{"formula": "lanthanum monogermanide (LaGe)", "sg": "Pnma", "xc": "r2SCAN", "remark": "the magnetic order is undecided", "maximum local moment m_max [μB]": 0.07, "magnetization [T]": 0.00, "magnitude of the spin polarisation P at the Fermi energy [%]": 0.00, "energy gain of the FM state over the most stable alternative spin configuration [meV per magnetic atom]": -3}
{"formula": "V₃GaN", "sg": "Cmcm", "xc": "r2SCAN", "maximum local moment m_max [μB]": 0.52, "magnetization [T]": 0.00, "magnitude of the spin polarisation P at the Fermi energy [%]": 0.00, "energy gain of the FM state over the most stable alternative spin configuration [meV per magnetic atom]": -4}
{"formula": "laihunite (Fe₃Si₂O₈)", "xc": "r2SCAN", "maximum local moment m_max [μB]": 3.79, "magnetization [T]": 0.00, "energy gain of the FM state over the most stable alternative spin configuration [meV per magnetic atom]": -83}
{"formula": "Fe7Al", "sg": "Im-3m", "xc": "r2SCAN", "maximum local moment m_max [μB]": 2.75, "magnetization [T]": 2.19, "magnitude of the spin polarisation P at the Fermi energy [%]": 18, "energy gain of the FM state over the most stable alternative spin configuration [meV per magnetic atom]": 156}
{"formula": "In₃CrO₆", "sg": "R-3", "xc": "r2SCAN+U", "remark": "the magnetic order is undecided", "maximum local moment m_max [μB]": 2.48, "magnetization [T]": 0.00, "energy gain of the FM state over the most stable alternative spin configuration [meV per magnetic atom]": -2}
{"formula": "Fe₃Ni", "sg": "Fm-3m", "xc": "r2SCAN", "maximum local moment m_max [μB]": 3.05, "magnetization [T]": 2.36, "magnitude of the spin polarisation P at the Fermi energy [%]": 60, "energy gain of the FM state over the most stable alternative spin configuration [meV per magnetic atom]": 200}
{"formula": "MgCoF₆", "sg": "R-3", "xc": "HSE06", "maximum local moment m_max [μB]": 3.54, "magnetization [T]": 0.00, "energy gain of the FM state over the most stable alternative spin configuration [meV per magnetic atom]": -2}
{"formula": "NiAsO₃", "sg": "P1", "xc": "r2SCAN+U", "maximum local moment m_max [μB]": 1.71, "magnetization [T]": 0.00, "energy gain of the FM state over the most stable alternative spin configuration [meV per magnetic atom]": -8}
{"formula": "YU₂Ni₉", "sg": "R-3m", "xc": "r2SCAN", "maximum local moment m_max [μB]": 1.72, "magnetization [T]": 0.00, "magnitude of the spin polarisation P at the Fermi energy [%]": 0.00, "energy gain of the FM state over the most stable alternative spin configuration [meV per magnetic atom]": -8}
{"formula": "ZnCrF₅", "sg": "C2/c", "xc": "r2SCAN+U", "remark": "the magnetic order is undecided", "maximum local moment m_max [μB]": 2.40, "magnetization [T]": 0.41, "energy gain of the FM state over the most stable alternative spin configuration [meV per magnetic atom]": 0.0}
{"formula": "HfVO₄", "sg": "C2/m", "xc": "r2SCAN+U", "remark": "the magnetic order is undecided", "maximum local moment m_max [μB]": 0.74, "magnetization [T]": 0.15, "energy gain of the FM state over the most stable alternative spin configuration [meV per magnetic atom]": 0.0}
{"formula": "Y₄MnGa₁₂", "sg": "Im-3m", "xc": "r2SCAN", "remark": "the magnetic order is undecided", "maximum local moment m_max [μB]": 2.97, "magnetization [T]": 0.09, "magnitude of the spin polarisation P at the Fermi energy [%]": 12}
{"formula": "La₁₆Ni₈O₃₃", "sg": "I-4", "xc": "r2SCAN", "maximum local moment m_max [μB]": 1.53, "magnetization [T]": 0.00, "magnitude of the spin polarisation P at the Fermi energy [%]": 3, "energy gain of the FM state over the most stable alternative spin configuration [meV per magnetic atom]": -22}
{"formula": "MgZr2Cd", "sg": "P4mm", "xc": "r2SCAN", "remark": "the magnetic order is undecided", "maximum local moment m_max [μB]": 0.05, "magnetization [T]": 0.02, "magnitude of the spin polarisation P at the Fermi energy [%]": 2, "energy gain of the FM state over the most stable alternative spin configuration [meV per magnetic atom]": 0.0}
{"formula": "SrFeSbO₅", "sg": "C2/c", "xc": "r2SCAN", "maximum local moment m_max [μB]": 3.68, "magnetization [T]": 0.00, "energy gain of the FM state over the most stable alternative spin configuration [meV per magnetic atom]": -28}
{"formula": "Mn₂Rh", "sg": "I4/mmm", "xc": "r2SCAN", "maximum local moment m_max [μB]": 3.80, "magnetization [T]": 0.00, "magnitude of the spin polarisation P at the Fermi energy [%]": 0.00, "energy gain of the FM state over the most stable alternative spin configuration [meV per magnetic atom]": -275}
{"formula": "manganese(IV) oxide (MnO₂)", "sg": "P-31m", "observed": "MnO2 (P42/mnm): ordered moment = 2.34 μB (for Mn)", "xc": "r2SCAN+U", "maximum local moment m_max [μB]": 2.58, "magnetization [T]": 0.00, "energy gain of the FM state over the most stable alternative spin configuration [meV per magnetic atom]": -29}
{"formula": "RaAg₂MnV₂O₈", "sg": "P-3", "xc": "r2SCAN+U", "remark": "the magnetic order is undecided", "maximum local moment m_max [μB]": 4.19, "magnetization [T]": 0.29, "energy gain of the FM state over the most stable alternative spin configuration [meV per magnetic atom]": 0.0}
{"formula": "FeNiAs", "sg": "Pm", "xc": "r2SCAN", "maximum local moment m_max [μB]": 2.89, "magnetization [T]": 0.00, "magnitude of the spin polarisation P at the Fermi energy [%]": 0.00, "energy gain of the FM state over the most stable alternative spin configuration [meV per magnetic atom]": -73}
{"formula": "cavoite (CaV₃O₇)", "xc": "r2SCAN+U", "remark": "the magnetic order is undecided", "maximum local moment m_max [μB]": 0.71, "magnetization [T]": 0.00, "energy gain of the FM state over the most stable alternative spin configuration [meV per magnetic atom]": -1}
{"formula": "Mg₂V₄O₉", "sg": "C2/c", "xc": "r2SCAN", "maximum local moment m_max [μB]": 1.19, "magnetization [T]": 0.47, "energy gain of the FM state over the most stable alternative spin configuration [meV per magnetic atom]": 16}
{"formula": "UNi₄Cu", "sg": "F-43m", "xc": "r2SCAN", "maximum local moment m_max [μB]": 1.43, "magnetization [T]": 0.12, "magnitude of the spin polarisation P at the Fermi energy [%]": 62}
{"formula": "Sc5Ag3", "sg": "P4/mmm", "xc": "r2SCAN", "remark": "the magnetic order is undecided", "maximum local moment m_max [μB]": 0.44, "magnetization [T]": 0.00, "magnitude of the spin polarisation P at the Fermi energy [%]": 0.00, "energy gain of the FM state over the most stable alternative spin configuration [meV per magnetic atom]": -3}
{"formula": "Mn₂Co₃Si", "sg": "P-3m1", "xc": "r2SCAN", "maximum local moment m_max [μB]": 3.05, "magnetization [T]": 1.58, "magnitude of the spin polarisation P at the Fermi energy [%]": 100, "energy gain of the FM state over the most stable alternative spin configuration [meV per magnetic atom]": 75}